Calculated properties

| Formula | Symmetry | System | expt. | Method | Remark | Result |
|---|---|---|---|---|---|---|
| AgMg5 | I4/mcm, no. 140 | - | - | HSE06 | - | computed VBM–CBM gap 0.00 eV |
| C7H6ClNO4S | P-1 | -1.5% uniaxial strain along [001], other dimensions held | - | rVV10 | - | average distance from each atom to its closest neighbor 1.248 Å; shortest H–X distance (X in the first shell) 1.087 Å; longest H bond length in the first coordination shell 1.099 Å |
| MnCo3 | P6_3/mmc, no. 194 | - | - | PET-OMat-S (machine-learned potential) | - | incompressibility 134 GPa |
| Sr2Au2Bi | Immm, no. 71 | - | - | HSE06 | - | average DOS within approximately ±0.2 eV of the Fermi level 0.362 states/eV per atom |
| C2H4S2 | Pna21 | - | - | r2SCAN+D3(BJ) | - | me* 2.36 m₀ |
| TaWMo4CuIr | Pmm2, no. 25 | - | - | PBEsol | - | V/N 15.1 Å³/atom |
| MnNi3 | P6_3/mmc, no. 194 | - | - | AM05 | doubtful: it includes the strain energy of another functional's geometry | E_f -0.05 eV/atom |
| HfSn4S4Se6 | P3m1 | - | - | rev-vdW-DF2 | - | energy at which optical absorption first reaches 10 per micrometre 1.636 eV; reflectance at 589 nm 38.42 %; refractive index at 589 nm 3.928; extinction coefficient at 589 nm 1.109; refractive index at 193 nm 1.447; extinction coefficient at 193 nm 2.401 |
| PbBeZn2Se4 | P3m1, no. 156 | - | - | MACE-MPA-0 (machine-learned potential) | - | E_f -0.58 eV/atom |
| ScSiIO6 | P312, no. 149 | - | - | MS-B86bl | - | harmonic average of the effective mass of holes over crystal directions 0.760 m₀; median ħω of optical transitions 4.656 eV |
| Sr2BiI | R-3m, no. 166 | - | - | PBEsol | - | incompressibility 23 GPa |
| CoNi5S8 | F-43m, no. 216 | - | - | r2SCAN | - | V/N 14.6 Å³/atom |
| Zr2VS4Te2 | Cm, no. 8 | applied [010]–[001] shear of +4.5% | - | PBEsol+DMFT | - | max. long-lived d moment (PM state) 1.412 Bohr magnetons; maximum equal-time d-shell moment 2.140 Bohr magnetons; m*/m_band 2.201 |
| ordered Hf0.75Zr0.25O2 | Amm2, no. 38 | ε_biax = +3% in the (001) plane | - | PET-MAD-S 1.6 (machine-learned potential) | - | strain energy 35.74 meV per atom; mean biaxial stress (tension positive) 16.35 GPa |
| Ba2FePbO6 | Fm-3m, no. 225 | external pressure of 9 GPa | - | r2SCAN | not the ground state | a-axis length 8.063 Å; ρ 8.030 g/cm^3; average distance from each atom to its closest neighbor 2.114 Å; shortest Pb–X distance (X in the first shell) 2.130 Å; longest Pb bond length in the first coordination shell 2.130 Å; relative volume variation -5.462 % |
| C4H4N8O2 | P2_1/c, no. 14 | external pressure of 6 GPa | C4H4N8O2 (P21/c): a = 7.581, b = 6.325, c = 7.891 Å (single crystal, 153 K, single-crystal X-ray diffraction, on the paper's own axes) | r2SCAN+D3(BJ) | - | a-axis length 7.334 Å; lattice constant b 6.073 Å; cell length c 7.171 Å; ρ 2.208 g/cm^3; average distance from each atom to its closest neighbor 1.167 Å; shortest C–X distance (X in the first shell) 1.070 Å |